Simulation summary

PbZrO₃ (lead(II) zirconate) in R-3 / GGA-PBEsol / V/N 16.3 Å³ per atom [lab value: PbZrO3 (Pbam): volume = 14.27 Å³/atom (100 K, diffraction)]
In2Al3P5 in I-4m2, at 2 GPa / LDA / minimum optical phonon frequency ω_min at the Γ point (imaginary modes negative) 55.93 cm⁻¹
CaNi₂Si in P6₃/mmc / r2SCAN-L / V/N 16.8 Å³ per atom [lab value: volume = 17.16 Å³/atom (diffraction)]
CaY₂O₄ in Fd-3m / MS0 / formation energy from the elements -3.59 eV atom⁻¹
Pt3Cu5 in R-3m / GGA-PBEsol / Hill-averaged shear modulus G_H 71.35 GPa / VRH-averaged elastic modulus E 192.6 GPa / second-order elastic constant C11 334.0 GPa / second-order elastic constant C12 168.3 GPa / second-order elastic constant C13 143.5 GPa / second-order elastic constant C33 340.0 GPa
Pb₃Sn₂S₂Se₃ in R3m / GGA-PBEsol / V/N 26.5 Å³ per atom
Mn₃PdC in Pm-3m / N12 (remark: not the ground state) / minimum optical phonon frequency ω_min at the Γ point (imaginary modes negative) 159.7 cm⁻¹
ordered InSb₀.₇₅As₀.₂₅ in P3m1 / PET-OMat-S (machine-learned potential) / V/N 34.8 Å³ per atom
Hf₃Zr₂TiAu₃Cu₃ in Cmm2 / r²SCAN / density 12.01 g cm⁻³ / average nearest-neighbor distance 2.762 Å / a-axis lattice constant 4.763 Å / length of lattice vector b 14.29 Å / c lattice constant 6.285 Å / average bond length from Ti to its 14 closest atoms 3.075 Å
AsOF in P-1, at a pressure of 8 GPa / HSE06+D3 / theoretical band-gap energy 4.99 eV
SrGaB₂O₆ in R-3, +1% equibiaxial strain in (0001), other strain components zero / PET-OMat-S (machine-learned potential) / minimum optical phonon frequency ω_min at the Γ point (imaginary modes negative) 105.2 cm⁻¹
MgIr₃ in Imm2, -0.75% (001) biaxial strain / r²SCAN / a-axis lattice constant 2.728 Å / length of lattice vector b 8.736 Å / c lattice constant 4.785 Å / density 17.50 g cm⁻³ / average nearest-neighbor distance 2.654 Å / shortest Mg–neighbor distance in the first coordination shell 2.645 Å